RaCeN2 (R-3m)
functional: DFT-r2SCAN
volume: 19.5 Å3/atom

tetragonal MgNbF6 (P4/m, #83)
functional: DFT-r2SCAN
volume: 15.2 Å3/atom

rhombohedral Ga2TeSe (R3m, #160)
functional: rev-vdW-DF2
volume: 28.0 Å3/atom

tetragonal ReRh2Ir (I4/mmm, #139)
functional: DFT-r2SCAN
volume: 14.0 Å3/atom

TlRhSe2 (R-3m)
functional: DFT-r2SCAN
volume: 22.8 Å3/atom

cubic AlAcO3 (Pm-3m, #221)
functional: DFT-r2SCAN
volume: 11.5 Å3/atom

NiPd2Al3 (Cmmm)
functional: DFT-r2SCAN
volume: 13.4 Å3/atom

tetragonal NaPdH (I4/mmm, #139)
functional: DFT-r2SCAN
volume: 14.6 Å3/atom

monoclinic SrAl2GeO6 (C2/c, #15)
functional: DFT-r2SCAN
volume: 11.5 Å3/atom

rhombohedral Na3LiMo2O8 (R-3m, #166)
functional: DFT-r2SCAN
volume: 12.7 Å3/atom

Ti3V2Sn3 (P63/mcm)
functional: DFT-r2SCAN
volume: 18.2 Å3/atom

tetragonal Sr4Bi2O (I4/mmm, #139)
functional: r²SCAN+rVV10
volume: 31.2 Å3/atom

rhombohedral Ba2RhI2 (R-3m, #166)
functional: vdW-DF3-opt2
volume: 39.1 Å3/atom

monoclinic LiBiO3 (C2/m, #12)
functional: r²SCAN+rVV10
volume: 12.7 Å3/atom

ZrVSi (I4/mmm)
functional: DFT-r2SCAN
volume: 16.5 Å3/atom
measured: ZrVSi (P4/nmm): volume = 16.41 Å³/atom (diffraction)

trigonal Y5I (P-3m1, #164)
functional: DFT-r2SCAN
volume: 33.1 Å3/atom